{"formula": "La2AsBi", "sg": "P4/mmm, no. 123", "xc": "PET-OMAD-S (machine-learned potential)", "atomic volume [A^3/atom]": 32.4}
{"formula": "YbNi2Ge2", "sg": "I4/mmm, no. 139", "case": "+3% uniaxial strain along [001]", "xc": "DFT (r2SCAN)", "a [angstrom]": 3.973, "unit-cell parameter c [angstrom]": 10.13, "density [g/cm3]": 9.054, "mean NN distance [angstrom]": 2.487, "shortest Ni nearest-neighbour distance [angstrom]": 2.335, "maximum distance from Ni to its first-shell neighbors [angstrom]": 2.335, "lab value": "unstrained YbNi2Ge2 (tetragonal ThCr2Si2-type, I4/mmm): a = 4.001, c = 9.733 Å"}
{"formula": "Cu2CaGeTe4", "sg": "I-4, no. 82", "xc": "DFT (r2SCAN)", "remark": "doubtful: the gap is so narrow that the bands may be inverted", "direction-averaged hole mass mh (harmonic mean) [mₑ]": 0.178}
{"formula": "ordered Sn0.375Ge0.25Si0.375", "sg": "P3m1, no. 156", "xc": "hybrid DFT (HSE06)", "electronic density of states near the Fermi level (within about 0.2 eV) [states/eV per atom]": 0.112}
{"formula": "CoNiCu4Al4", "sg": "Cm, no. 8", "case": "+1% uniaxial strain along [001], other dimensions held", "xc": "DFT (r2SCAN)", "mean NN distance [angstrom]": 2.409, "shortest Co nearest-neighbour distance [angstrom]": 2.423, "maximum distance from Co to its first-shell neighbors [angstrom]": 2.741}
{"formula": "CaBiAsO6", "sg": "P312, no. 149", "xc": "DFT-PBEsol", "effective mass of electrons [mₑ]": 0.41}
{"formula": "BaYbFe4O7", "sg": "I-4, no. 82", "xc": "DFT-PBEsol", "remark": "4f moments left out", "maximum atom-resolved spin moment [μ_B]": 3.718}
{"formula": "Fe12NiPd3", "sg": "Pm-3m, no. 221", "xc": "EAM (force field)", "remark": "without LO-TO splitting", "maximum zone-center phonon frequency (no LO-TO splitting) [1/cm]": 303}